DFT results

[r2SCAN+rVV10] PdVO4 (I4_1md): largest atomic moment = 0.65 μB, magnetisation = 0.00 T, lead of parallel spins over the best other order = -15 meV per magnetic atom
[r2SCAN+rVV10] double perovskite Ca2FeIrO6: largest atomic moment = 3.75 μB, magnetisation = 0.00 T, lead of parallel spins over the best other order = -5 meV per magnetic atom
[r2SCAN+U] CrTiF6 (P-1): largest atomic moment = 2.43 μB, magnetisation = 0.00 T, lead of parallel spins over the best other order = -2 meV per magnetic atom
[r2SCAN+U] LiGaVO4 (C2/c): largest atomic moment = 0.80 μB, magnetisation = 0.00 T, lead of parallel spins over the best other order = -7 meV per magnetic atom
[r2SCAN meta-GGA] MnCrSe2 (C2/m): largest atomic moment = 4.35 μB, magnetisation = 0.00 T, lead of parallel spins over the best other order = -112 meV per magnetic atom
[DFT (PBE)] BaLa2MnS5 (I4/mcm): largest atomic moment = 3.73 μB, magnetisation = 0.00 T, lead of parallel spins over the best other order = -49 meV per magnetic atom [observed: ordered moment 4.21 μB (for Mn, at 7 K, by neutron diffraction, on a powder)]
[r2SCAN+U] CrCl (P2/c): largest atomic moment = 3.52 μB, magnetisation = 0.00 T, lead of parallel spins over the best other order = -402.9 meV per magnetic atom
[r2SCAN+U] La2NiO3F2 (Cccm): largest atomic moment = 1.67 μB, magnetisation = 0.00 T, lead of parallel spins over the best other order = -81 meV per magnetic atom
[r2SCAN meta-GGA] CrIrSbO6 (P-42_1m): largest atomic moment = 2.31 μB, magnetisation = 0.00 T, lead of parallel spins over the best other order = -4 meV per magnetic atom
[DFT (PBE)] Fe12As5 (R32): largest atomic moment = 2.66 μB, magnetisation = 1.28 T, size of the spin polarisation at Fermi level = 39 %, lead of parallel spins over the best other order = 116 meV per magnetic atom
[r2SCAN meta-GGA] UWB4 (Cmmm): largest atomic moment = 1.58 μB, magnetisation = 0.00 T, size of the spin polarisation at Fermi level = 0.0 %, lead of parallel spins over the best other order = -24.7 meV per magnetic atom
[r2SCAN meta-GGA] Fe5Co2Si (Fm-3m): largest atomic moment = 2.92 μB, magnetisation = 2.07 T, size of the spin polarisation at Fermi level = 13 %, lead of parallel spins over the best other order = 243 meV per magnetic atom
[r2SCAN+U] CsCrVF5 (Imma) (remark: the magnetic order is undecided): largest atomic moment = 2.90 μB, magnetisation = 0.27 T, lead of parallel spins over the best other order = -71 meV per magnetic atom
[DFT (PBE)] LaCr2Si2 (I4/mmm): largest atomic moment = 2.31 μB, magnetisation = 0.00 T, size of the spin polarisation at Fermi level = 0.0 %, lead of parallel spins over the best other order = -213 meV per magnetic atom
[r2SCAN meta-GGA] Cs2TlRuF6 (Fm-3m): largest atomic moment = 0.64 μB, magnetisation = 0.06 T, lead of parallel spins over the best other order = 0.0 meV per magnetic atom
[r2SCAN+U+rVV10] Mn4PBr5 (C2/m): largest atomic moment = 4.42 μB, magnetisation = 0.00 T, lead of parallel spins over the best other order = -63 meV per magnetic atom
[r2SCAN meta-GGA] HfNbPt2 (Amm2): largest atomic moment = 0.37 μB, magnetisation = 0.11 T, size of the spin polarisation at Fermi level = 35 %, lead of parallel spins over the best other order = 2 meV per magnetic atom
[r2SCAN+U] MnCr2O8 (P-1): largest atomic moment = 2.52 μB, magnetisation = 0.00 T, lead of parallel spins over the best other order = -7 meV per magnetic atom
[r2SCAN meta-GGA] Fe3Br6Cl2 (P1): largest atomic moment = 3.66 μB, magnetisation = 0.22 T, lead of parallel spins over the best other order = -76 meV per magnetic atom
[r2SCAN meta-GGA] Cu2FeRuS4 (I-42m): largest atomic moment = 3.15 μB, magnetisation = 0.00 T, size of the spin polarisation at Fermi level = 0.0 %, lead of parallel spins over the best other order = -4 meV per magnetic atom
[r2SCAN meta-GGA] EuBe2Ge2 (P4/nmm): largest atomic moment = 6.74 μB, magnetisation = 0.97 T, size of the spin polarisation at Fermi level = 57 %, lead of parallel spins over the best other order = 0.0 meV per magnetic atom
[r2SCAN meta-GGA] Cu(NO3)2 (C2/c): largest atomic moment = 0.64 μB, magnetisation = 0.00 T, lead of parallel spins over the best other order = -37 meV per magnetic atom
[r2SCAN meta-GGA] TlOsO4 (I4_1/a): largest atomic moment = 0.29 μB, magnetisation = 0.00 T, size of the spin polarisation at Fermi level = 0.0 %, lead of parallel spins over the best other order = -11 meV per magnetic atom
[HSE06 hybrid DFT] Ra2HfWO6 (I4/mmm): largest atomic moment = 0.85 μB, magnetisation = 0.00 T